crystal  space group  case  theory  result  expt.
PTO (PbTiO$_3$)  P2$_1$/m  -  SCAN  computed smallest direct gap 3.304 eV  -
InS  C2/m  -  MGGAC  computed smallest direct gap 1.659 eV  InS (Pnnm): smallest direct gap 2.45 eV (single crystal, 290 K, electroreflectance)
CaGeF$_6$  R$\bar{3}$  -  vdW-DF2  computed smallest direct gap 5.527 eV  -
Bi$_2$S$_2$Te  C2/m  uniaxial strain ∥ [100]: -1.5%  PBE0  computed smallest direct gap 2.334 eV  -
Li$_2$CdSnSe$_4$  I$\bar{4}$2m  -  r2SCAN meta-GGA  computed smallest direct gap 1.686 eV  Li2CdSnSe4 (Pna21): band gap 2.2 eV (powder, diffuse reflectance)
Sr$_3$PbSe$_4$  P4/mmm  -  HSE06 hybrid DFT  computed smallest direct gap 1.801 eV; m$_h$* (harmonic average over directions) 0.227 mₑ  -
MgZnSeTe  R3m  (0001) biaxial strain, ε = +1.6%  HSE06 hybrid DFT  computed smallest direct gap 2.472 eV  -
RbAgSe  P63/mmc  -  MN15  computed smallest direct gap 2.281 eV  -
half-Heusler ZrPtPb  -  keeping the ZrPtSn lattice  PBE0  computed smallest direct gap 2.737 eV  -
lanthanum oxytelluride (La$_2$O$_2$Te)  I4/mmm  uniaxial strain ∥ [110]: +0.75%  LAK  computed smallest direct gap 2.669 eV  -
wurtzite BeSe  P63mc  +1.5% biaxial strain in the (11-20) plane  HSE06 hybrid DFT  computed smallest direct gap 4.897 eV  unstrained BeSe (zincblende, F-43m): smallest direct gap 5.5 eV (direct gap at zone centre)
SC16 gallium arsenide  -  (111) biaxial strain, ε = +0.75%  HISS  computed smallest direct gap 0.272 eV; energy difference ΔE with respect to the unstrained lattice 1.339 meV/atom; mean in-plane stress σ$_∥$ (positive = tensile) 1.336 GPa  unstrained GaAs (zincblende, F-43m): band gap 1.43 eV